| crystal | space group | system | functional | remark | result | expt. |
|---|---|---|---|---|---|---|
| Ag2Ta4O11 | R-3c | - | HSE06 hybrid DFT | - | calculated electronic band gap 4.1 eV | band gap = 3.9 eV (powder) |
| CuMnO2 | C2/m | - | r2SCAN meta-GGA | without scattering by spins | κ_lat along the a axis at 300 K from the phonon Boltzmann equation in r2SCAN 9.51 W/(m K); κL along b at 300 K (r2SCAN, phonon BTE) 26.37 W/(m K); κL along c at 300 K (r2SCAN-BTE) 29.75 W/(m K); average lattice thermal conductivity κL at 300 K without isotope scattering (Boltzmann transport equation, r2SCAN) 22.38 W/(m K); max. principal κL (300 K, BTE, r2SCAN) 30.69 W/(m K) | - |
| ordered ZnSe0.2S0.8 | I-4 | - | G0W0@r²SCAN (with r²SCAN's spin-orbit coupling added) | - | calculated direct QP gap (G₀W₀+SOC) 3.47 eV; calculated direct QP gap minus fundamental QP gap (G_0W_0, SOC included) 0.00 eV | - |
| ZrMoN | P4/nmm | - | DFT (PBEsol) | - | incompressibility 263 GPa | - |
| wurtzite indium(III) phosphide | - | - | r²SCAN+rVV10 | - | κ_lat along the a axis at 300 K from the phonon Boltzmann equation in r2SCAN 58.33 W/(m K); κL along b at 300 K (r2SCAN, phonon BTE) 58.33 W/(m K); κL along c at 300 K (r2SCAN-BTE) 59.77 W/(m K); mean free path above which phonons carry half of the heat at 300 K (Boltzmann transport, r²SCAN) 557.4 nm; average lattice thermal conductivity κL at 300 K without isotope scattering (Boltzmann transport equation, r2SCAN) 59.19 W/(m K); fractional four-phonon contribution to the inverse lifetime of heat-carrying phonons at 300 K from Boltzmann transport theory at the r2SCAN level 32.3 % | InP (zincblende, F-43m): thermal conductivity = 68 W/(m K) (298 K), thermal conductivity = 70 W/(m K) (298 K) |
| LaCu6Ag6 | Immm | - | DFT (PBEsol) | - | atomic volume 16 Å^3/atom | - |
| K2MnBr5 | I4mm | - | HSE06, on the structure from r²SCAN+rVV10, of the electrons alone, at long wavelengths | - | birefringence Δn 0.337; refractive index (RI) 2.002 | - |
| Be2PbGeSb4 | I-4 | - | r2SCAN meta-GGA | without scattering by electrons; metallic, and in good metals electrons carry most of the heat; the lattice part leaves out scattering by electrons, so may be too high | κ_lat along the a axis at 300 K from the phonon Boltzmann equation in r2SCAN 14.42 W/(m K); κL along b at 300 K (r2SCAN, phonon BTE) 14.42 W/(m K); κL along c at 300 K (r2SCAN-BTE) 10.94 W/(m K); average lattice thermal conductivity κL at 300 K without isotope scattering (Boltzmann transport equation, r2SCAN) 13.46 W/(m K); max. principal κL (300 K, BTE, r2SCAN) 14.42 W/(m K) | - |
| KNaSe | Pnma | - | HSE06 hybrid DFT | - | calculated electronic band gap 3.1 eV | - |
| Hf3Sn | I4/mmm | - | the bands' velocities (r²SCAN, with PBEsol's spin-orbit correction) | - | unscreened plasma frequency (r2SCAN, spin-orbit corrected where applicable) 3.77 eV | - |
| Bi3ScS6 | P21/m | - | r²SCAN+rVV10 | - | net magnetic moment μ 0.0 μB per atom | - |
| Ta9VO25 | I-4 | - | r²SCAN, of the electrons alone, at long wavelengths | - | birefringence Δn 0.086; refractive index (RI) 2.174 | - |
| RuGa2 | Fddd | temperature: 300, grain: 20, mass of: Ga, mass: 16.0 | Boltzmann equation in the hybrid HSE06, with Ga's mass set to 16 | - | mean LTC at 300 K and 20 nm grain size from BTE calculations with the HSE06 hybrid functional after changing one element's atomic mass 5.18 W/(m K) | - |
| (2 2 1) MnCu3 surface | Pm-3m | - | r2SCAN meta-GGA | - | specific surface energy 1.6 J/m² | - |
| In4Sb2S9 | P-3c1 | - | r2SCAN meta-GGA | - | κ_lat along the a axis at 300 K from the phonon Boltzmann equation in r2SCAN 1.06 W/(m K); κL along b at 300 K (r2SCAN, phonon BTE) 1.06 W/(m K); κL along c at 300 K (r2SCAN-BTE) 1.36 W/(m K); mean free path above which phonons carry half of the heat at 300 K (Boltzmann transport, r²SCAN) 13.3 nm; average lattice thermal conductivity κL at 300 K without isotope scattering (Boltzmann transport equation, r2SCAN) 1.16 W/(m K); fractional four-phonon contribution to the inverse lifetime of heat-carrying phonons at 300 K from Boltzmann transport theory at the r2SCAN level 11.3 % | - |
| ErNiRh2B | P4/mmm | - | r2SCAN meta-GGA | - | fraction of the positive contribution to thermal expansion canceled by modes with negative Grüneisen parameters at 300 K (r2SCAN) 0.00 %; r2SCAN full-QHA average linear CTE at 300 K 8.8 ppm/K; thermal mismatch stress per kelvin on silicon (r2SCAN thermal expansion) 1.89 MPa/K | - |